Computed values

We ran GGA-PBEsol on the HfTiGeSi3(100) surface [C2] (4.3 Å film) and found that its average DOS within approximately ±0.2 eV of the Fermi level is 0.578 states/eV per atom.

We ran r²SCAN+rVV10 on β-TiCl3 [P63/mcm] and found that its highest spin magnetic moment among all atomic sites is 0.097 Bohr magnetons.

When Pb2Cd3HgSe2Te4 [Cm] is calculated with PET-MAD-S 1.6 (machine-learned potential), the E_f is -0.50 eV atom⁻¹.

We ran r²SCAN on a sheet of 4H-NbSe2 [P-6m2] (2 layers) and found that its work function φ is 5.71 eV. When NbSe2 (P63/mmc) is measured, the work function is 5.9 eV.

When Co_Al^0 (next to 6 Al, 4 Co and 4 Ir) in IrCoCuAl3 [P4mm] (24-atom cell) is calculated with LAK (remark: doubtful), the total magnetic moment per cell is 6.153 Bohr magnetons.

When Mn5O8 [C2/m] is calculated with r²SCAN, the highest spin magnetic moment among all atomic sites is 3.778 Bohr magnetons. Experimentally, Mn5O8 (C2/m) has an ordered moment of 3.8 μB (for Mn, 9 K, neutron powder diffraction).

We ran GGA-PBEsol on V_P^0 (site 3 of 3) in a sheet of silicon phosphide (SiP) (36-atom cell) and found that its computed largest E_g near the Fermi energy is 0.457 eV and its computed E_gap (HOMO-LUMO) is 0.000 eV.

We ran GGA-PBE on Cd_Al (site 1 of 2) in Al2TaNbO8 [Cm] (1 in 6) and found that its total magnetic moment per cell is 1 Bohr magnetons and its highest spin magnetic moment among all atomic sites is 0.350 Bohr magnetons.

When Ga_Sn in SnGe [R-3m] (1 in 14) is calculated with GGA-PBEsol, the average DOS within approximately ±0.4 eV of the Fermi level is 0.152 states/eV per atom.

We ran GGA-PBEsol on the rock-salt niobium carbide(001) surface (4.4 Å film) and found that its work function φ is 3.40 eV. As measured, NbC (Fm-3m) has a work function of 3.8 eV.

When the CdBiS2Br(010) surface [C2/m] (6.0 Å film) is calculated with GGA-PBEsol, the E_surf is 0.55 J/m^2.

When Ge substituting for Al (site 3 of 5) in GaAl5N6 [P3m1] (1 in 20) is calculated with GGA-PBEsol, the substitutional energy is 4.53 eV.

When a nanosheet of bismuth selenide (Bi2Se3) is calculated with HSE06+D3(BJ), the computed band gap is 1.49 eV.

When the Au4Cu(10-11) surface [R-3m] (7.6 Å film) is calculated with GGA-PBEsol (remark: doubtful: it includes the strain energy of another functional's geometry), the E_surf is 1.50 J/m^2. In experiments on Cu0.2Au0.8 (alloy), the mean surface energy is 1.14 J/m² (1123 K).

When Cd8TeSe7 [P3m1] is calculated with r²SCAN (remark: doubtful: it includes the strain energy of another functional's geometry), the E_f is -0.72 eV atom⁻¹.

When VW2NbS8 [Pmm2] is calculated with PBE+D3(BJ) (remark: doubtful: the average over energy may be far from the value at the Fermi level itself, and can even change the other way), the average DOS within approximately ±0.4 eV of the Fermi level is 0.437 states/eV per atom.

We ran rev-vdW-DF2 on the Cs2PdPt2Se4(110) surface [Fmmm] (11.4 Å film) (remark: doubtful: it includes the strain energy of another functional's geometry) and found that its E_surf is 0.84 J/m^2.

We ran GGA-PBEsol on the Fe4CoPt5(110) surface [P4/mmm] (3.8 Å film) and found that its average DOS within approximately ±0.2 eV of the Fermi level is 1.011 states/eV per atom, its spin polarization near the Fermi level is -60.40 % and its highest spin magnetic moment among all atomic sites is 3.093 Bohr magnetons.

We ran PBEsol+D3 on Cd6TeSSe4 [Cm] and found that its directionally averaged hole effective mass (harmonic mean) is 0.165 m_0.

When a nanosheet of SnCrTe3 is calculated with GGA-PBE, the nearest-neighbor distance averaged over all atoms is 2.778 angstrom, the thickness between the outermost atoms is 3.473 angstrom, the length of lattice vector a is 7.072 angstrom and the mean separation ⟨d⟩ between tin and its 4 closest neighbors is 2.798 angstrom.

We ran GGA-PBE on K2SbNbO6 [Fm-3m] and found that its E_f is -2.06 eV atom⁻¹.

When the AgCoGaO3(100) surface [Pmn21] (6.0 Å film) is calculated with r²SCAN+rVV10, the total magnetic moment per atom is 0.51 μB/atom.

We ran rev-vdW-DF2+U on TiBiRu2O6 [R3] and found that its average DOS within approximately ±0.4 eV of the Fermi level is 0.526 states/eV per atom, its spin polarization near the Fermi level is -34.75 % and its highest spin magnetic moment among all atomic sites is 0.506 Bohr magnetons.

We ran GGA-PBEsol on the Mg3ZnSe4(11-20) surface [R-3m] (7.6 Å film) and found that its E_surf is 0.62 J/m^2.

We ran HSE06@PBE on a nanosheet of Ga2TeSe [P3m1] (3 layers) and found that its computed band gap is 1.15 eV. Experiment gives GaTe0.5Se0.5 (alloy, monoclinic, C2/m) a band gap of 1.8 eV (nanostructure, photoluminescence).

We ran GGA-PBEsol on Nb_Si in CaSnSiO5 [C2/c] (1 in 4) and found that its length of lattice vector a is 6.754 angstrom, its b lattice parameter is 9.064 angstrom, its lattice constant c is 7.263 angstrom, its average of the 4 shortest interatomic distances from the doping site is 1.851 angstrom and its relative change in mean atomic volume is 4.484 %.

When a nanosheet of HfZrS4 [P2/m] (1 layer) is calculated with HSEsol, the valence band maximum below the vacuum level is 6.96 eV.

When the (110) facet of gallium phosphide (GaP) (7.7 Å film) is calculated with HSE06@PBE, the electron affinity χ is 3.94 eV. In the lab, the (110) surface of GaP (F-43m) shows an electron affinity of 3.74 eV ((110) face, photoemission ionisation energy less the band gap).

When MgCdAlGa3O8 [R3m] is calculated with HSE06@PBE, the computed band gap is 4.15 eV.

When a neutral O interstitial in CaCl2-type SiO2 [Pnnm] (under +0.8% of biaxial strain in the (100) plane, 24-atom cell, O-rich) is calculated with GGA-PBEsol, the E_f is 5.06 eV.

We ran GGA-PBE on V_O^0 in CuBiOTe [P4/nmm] (32-atom cell) and found that its average outward breathing displacement of the defect's nearest neighbours is -0.010 angstrom and its maximum change in position of a host atom is 0.253 angstrom.

When tetragonal SRO [I4/mcm] is calculated with r²SCAN, the total magnetic moment per atom is 0.41 μB/atom. In experiments on SrRuO3 (orthorhombic), the saturation moment per atom is 0.28 μB (low temperature).